Simulation summary

Q: What does DFT-r2SCAN give for KBiHf2S6 in P4/mmm?
A: The E_form is -1.2 eV/atom.

Task: estimate the PBE+D3(BJ) result for SnPtTe4 in P-3m1.
Answer: atomic volume 27 A^3/atom

Q: What does DFT-r2SCAN give for VWGe2Si2 in Amm2?
A: The computed band gap E_g is 0.0 eV.

Task: estimate the RPBE result for GeZrO4 in Pc (remark: doubtful).
Answer: hole eff. mass (directional harmonic avg.) 3.488 m_0

Q: What does PET-OMat-S (machine-learned potential) give for Ge2STe in Pm (+0.8% biaxial strain parallel to (100))?
A: The energy difference ΔE with respect to the unstrained lattice is 0.416 meV per atom and the average of the two in-plane principal stresses (tension taken as positive) is 0.306 GPa.

Task: estimate the rev-vdW-DF2 result for α-tin(II) sulfide in Pnma (+1.2% biaxial strain parallel to (100)).
Answer: computed E_g^dir 1.118 eV
Experimentally, unstrained SnS (alpha-SnS, orthorhombic Pnma) has a smallest direct gap of 1.39 eV (single crystal, 27 K, spectroscopic ellipsometry).

Task: estimate the r²SCAN+D3(BJ) result for Cd2InGa3O8 in R-3m.
Answer: electron band mass 0.21 m_0

Q: What does DFT-PBEsol give for SiGe3O8 in C2 (+3% uniaxial strain along [100]) (remark: doubtful)?
A: The hole eff. mass (directional harmonic avg.) is 2.784 m_0.

Task: estimate the HSE06@PBE result for magnesium niobate in P-421m.
Answer: computed band gap E_g 4.4 eV
In the lab, MgNb2O6 (Pbcn) shows an optical gap of 4.2 eV (single crystal, 15 K, optical absorption edge).

Task: estimate the rVV10 result for ReMoSSe3 in P3m1 (remark: doubtful).
Answer: highest spin magnetic moment among all atomic sites 0.147 Bohr magnetons

Task: estimate the DFT (LDA) result for AsPS3 in C2/m (in the AsPSe3 lattice).
Answer: computed E_g^dir 0.602 eV

Task: estimate the DFT-PBE result for CaZrPd4Bi2 in R-3m.
Answer: DOS near E_F (about ±0.2 eV) 0.258 states/eV per atom